Computed values

GGA-PBEsol predicts that intermetallic ZrAu2Al [#225] has an electronic DOS in a window of about ±0.2 eV centered on the Fermi energy of 0.339 states/eV per atom, an average v_F of 6.985 10⁵ m/s, a direction-averaged ω_p of 5.362 eV and a directionally averaged resistivity–mean free path product of 13.80 10⁻¹⁶ Ω m².
r²SCAN gives ordered In0.5Ga0.25Al0.25As [#8] a volumetric mass density of 5.080 g/cm3, an average distance from each atom to its closest neighbor of 2.500 Å, a cell parameter a of 13.85 Å, a b-axis length of 4.165 Å, a c-axis length of 7.207 Å and a conventional unit-cell parameter β of 100.0 degrees.
r²SCAN+rVV10 gives Ga4N2PAs [Pmm2] (remark: doubtful: it includes the strain energy of another functional's geometry) a formation energy of -0.31 eV/atom.
r²SCAN gives La2PSe [#123] an electronic DOS in a window of about ±0.2 eV centered on the Fermi energy of 0.378 states/eV per atom, an average v_F of 6.826 10⁵ m/s, a direction-averaged ω_p of 4.185 eV, an in-plane Drude plasma frequency of 4.176 eV, a free-carrier plasma energy in the c direction of 4.202 eV and a directionally averaged resistivity–mean free path product of 20.33 10⁻¹⁶ Ω m².
SCAN gives GeO6Ru2 [#162] a calculated E_gap of 0.00 eV.
vdW-DF2 gives Ba4MgTe5 [I4/mmm] a directional harmonic mean hole mass ⟨1/m_h*⟩⁻¹ of 0.535 mₑ.
GW (G0W0 from HSE06) predicts that BrTeTl3 [#12] ((100) biaxial strain, ε = +3%) has a calculated lowest direct bandgap of 1.225 eV.
r²SCAN gives ZrCd2 [Fddd] a volumetric mass density of 8.023 g/cm3, an average distance from each atom to its closest neighbor of 2.866 Å, a cell parameter a of 5.651 Å, a b-axis length of 8.721 Å, a c-axis length of 10.62 Å and an average Cd-site bond length (10 nearest neighbors) of 3.088 Å.
PET-MAD-S 1.6 (machine-learned potential) gives 1T-PdSe2 [#164] (pressure: 20 GPa) an atomic volume of 16.7 A^3/atom. When PdSe2 (Pbca) at ambient pressure is measured, the volume is 21.20 Å³/atom (diffraction).
r²SCAN gives Cu2SeSiTe2 [#36] an effective mass of electrons of 0.44 mₑ.
AM05 gives intermetallic YRh4CuGa2 [#123] (remark: doubtful: it includes the strain energy of another functional's geometry) a formation energy of -0.59 eV/atom.
HSE gives ScTaO4 [C2/c] (remark: without LO-TO splitting) a highest Γ-point phonon frequency of 832 cm^-1.